DFT results

| crystal | space group | system | method | remark | result | lab value |
|---|---|---|---|---|---|---|
| Hf4PdPtNi2Si4 | Pm, No. 6 | - | HSE06 | - | calculated direct band gap 0.971 eV; hole effective mass mh* harmonically averaged over directions 0.541 m₀ | - |
| C6H2B2Cl2S4 | P-1, No. 2 | at 2 GPa | r²SCAN+D3(BJ) | doubtful: two programs disagree under rVV10 | effective mass of electrons 1.24 m₀ | - |
| gray As | R-3m | +1% uniaxial strain along [1-100] | LDA | without LO-TO splitting | maximum zone-center phonon frequency (no LO-TO splitting) 235 cm⁻¹ | As (R-3m): highest zone-centre phonon 256 cm⁻¹ (at room temperature, by Raman spectroscopy, on a single crystal) |
| VMnGaC | P-6m2, No. 187 | - | rev-vdW-DF2 | doubtful: it includes the strain energy of another functional's geometry | E_f -0.4 eV/atom | - |
| TaFe2S4 | Cm | on the lattice of VFe2S4 | vdW-DF-C09 | doubtful: the cells may be in different spin or electronic states, so their differences needn't come from the stated change | average DOS within approximately ±0.2 eV of the Fermi level 0.574 states/eV per atom | - |
| HfGe7N8O4 | Imm2, No. 44 | - | PBEsol | - | E_f -0.6 eV/atom | - |
| Sc2Mn3Fe | P63/mmc, No. 194 | - | HSE06 | doubtful | E_f 0.1 eV/atom | - |
| CrPd9Au2 | I4/mmm, No. 139 | I4/mmm order with 67% unlike pairs | r²SCAN | - | density 12.79 g/cm^3; mean nearest-neighbour distance 2.717 angstrom; a 5.571 angstrom; lattice constant c 23.49 angstrom | - |
| KNaMnH6 | P4/nmm, No. 129 | - | DSH | - | magnetic moment per atom 0.3 Bohr magnetons per atom | - |
| CSe2 (carbon diselenide) | Cmce, No. 64 | at 4 GPa | SCAN0 | - | calculated direct band gap 2.848 eV | - |
| CrRuFeAl | F-43m, No. 216 | - | PBEsol | - | E_f -0.2 eV/atom | - |
| Si5CSn4 | R3m, No. 160 | +1% biaxial strain in the (11-20) plane | r²SCAN | - | average DOS within approximately ±0.2 eV of the Fermi level 0.065 states/eV per atom; strain-induced change in total energy 2.331 meV atom⁻¹; average in-plane stress (σxx + σyy)/2 (tensile > 0) 1.590 GPa | - |